When HfB2 (P6/mmm) is measured, the volume is 9.90 Å³/atom (diffraction). r2SCAN0 gives AlB2-type HfB2 in P6/mmm a volume of 9.8 Å³ per atom.
PBE0 predicts that filled skutterudite CeRu4Sb12 has a volume of 23.4 Å³ per atom.
When BiSbO4 (C2/c) is measured, the volume is 12.86 Å³/atom (293 K, diffraction). SCAN gives kyawthuite (BiSbO4) a volume of 13.0 Å³ per atom.
Experimentally, TmAu (Pm-3m) has a volume of 21.73 Å³/atom (diffraction). MACE-MPA-0 (a learned potential that was trained on PBE), at its own relaxed structure and not DFT's predicts that CsCl-type TmAu has a volume of 22.5 Å³ per atom.
In the lab, YInO3 (P63cm) shows a volume of 13.86 Å³/atom (diffraction). revPBE+D3 gives hexagonal YInO3 in P63cm a volume of 14.2 Å³ per atom.
When K2AgIn3Se6 (C2/c) is measured, the volume is 29.69 Å³/atom (293 K, diffraction). RPBE predicts that K2AgIn3Se6 in C2/c has a volume of 33.9 Å³ per atom.
Measurements on NiAl (Pm-3m) find a volume of 11.96 Å³/atom (diffraction). RPBE predicts that B2 NiAl in Pm-3m has a volume of 12.4 Å³ per atom.
Experiment gives KY(TeO3)2 (Pnma) a volume of 17.39 Å³/atom (298 K, diffraction). PBE+D3 gives KY(TeO3)2 in Pnma a volume of 17.4 Å³ per atom.
Experimentally, TiNiSb (F-43m) has a volume of 16.92 Å³/atom (diffraction). B3LYP gives TiNiSb in F-43m a volume of 18.2 Å³ per atom.
HSE06+D3 predicts that MnBr2 in P-3m1 (remark: D3 may have made this false) has a volume of 25.7 Å³ per atom.
Measurements on RbH2PO4 (Fdd2) find a volume of 13.04 Å³/atom (diffraction). revPBE+D3 gives RbH2PO4 in I-42d a volume of 13.2 Å³ per atom.
Measurements on HgSO4 (Pmn21) find a volume of 12.59 Å³/atom (diffraction). rev-vdW-DF2 gives HgSO4 in Pmn21 a volume of 13.0 Å³ per atom.
Measurements on U3Si (I4/mcm) find a volume of 19.77 Å³/atom (diffraction). AM05 predicts that U3Si in I4/mcm has a volume of 18.2 Å³ per atom.
In the lab, GeS (Pnma) shows a volume of 20.48 Å³/atom (diffraction). SCAN gives orthorhombic GeS in Pnma a volume of 21.7 Å³ per atom.
r2SCAN+rVV10 predicts that WTe2 in Pmn21 has a volume of 26.3 Å³ per atom.
When KTiO(AsO4) (Pna21) is measured, the volume is 14.57 Å³/atom (diffraction). DFT (PBEsol) predicts that KTiO(AsO4) in Pna21 has a volume of 14.6 Å³ per atom.
Measurements on CsB3O5 (P212121) find a volume of 13.35 Å³/atom (diffraction). BLYP gives CsB3O5 in P212121 a volume of 15.1 Å³ per atom.
As measured, K3Nb2AsSe11 (Cc) has a volume of 27.76 Å³/atom (diffraction). PBE+D3 gives K3Nb2AsSe11 in Cc a volume of 26.8 Å³ per atom.
In the lab, CsPbBr3 (Pnma) shows a volume of 39.66 Å³/atom (293 K, diffraction). LAK gives orthorhombic CsPbBr3 (remark: it relaxed far from the starting structure) a volume of 41.3 Å³ per atom.
B3LYP predicts that CdI2-type MnI2 (remark: it relaxed far from the starting structure) has a volume of 59.5 Å³ per atom.
When MgS (Fm-3m) is measured, the volume is 17.61 Å³/atom (diffraction). r2SCAN+D4 predicts that niningerite (MgS) has a volume of 17.4 Å³ per atom.
Experiment gives BiSeI (Pnma) a volume of 32.34 Å³/atom (293 K, diffraction). RPBE predicts that BiSeI in Pnma (remark: it relaxed far from the starting structure) has a volume of 53.6 Å³ per atom.
LAK predicts that α-Ti3AlC2 has a volume of 12.9 Å³ per atom.
r2SCAN+D3 predicts that kesterite Cu2ZnGeS4 in I-4 has a volume of 18.2 Å³ per atom.
When ScPO4 (I41/amd) is measured, the volume is 10.43 Å³/atom (diffraction). vdW-DF2 gives zircon-type ScPO4 in I41/amd a volume of 11.1 Å³ per atom.
As measured, CsLaP4O12 (P21) has a volume of 16.23 Å³/atom (293 K, diffraction). LAK predicts that CsLaP4O12 in P21 has a volume of 16.5 Å³ per atom.
As measured, FeV2O4 (Fd-3m) has a volume of 10.79 Å³/atom (diffraction). r2SCANh predicts that cubic FeV2O4 has a volume of 10.5 Å³ per atom.
Experimentally, CuMnO2 (C2/m) has a volume of 11.38 Å³/atom (diffraction). rVV10 predicts that CuMnO2 in C2/m has a volume of 11.8 Å³ per atom.
Measurements on La2O2Te (I4/mmm) find a volume of 22.26 Å³/atom (diffraction). DFT (PBEsol) predicts that La2O2Te in I4/mmm has a volume of 21.6 Å³ per atom.
MS2 gives spinel ZnGa2O4 in Fd-3m a volume of 10.3 Å³ per atom.
In experiments on LiCuVO4 (Imma), the volume is 10.29 Å³/atom (diffraction). r2SCAN meta-GGA predicts that LiCuVO4 in Imma has a volume of 10.1 Å³ per atom.
Experiment gives Ag2SO4 (Fddd) a volume of 13.40 Å³/atom (diffraction). DFT (PBE) predicts that thenardite-type Ag2SO4 has a volume of 14.7 Å³ per atom.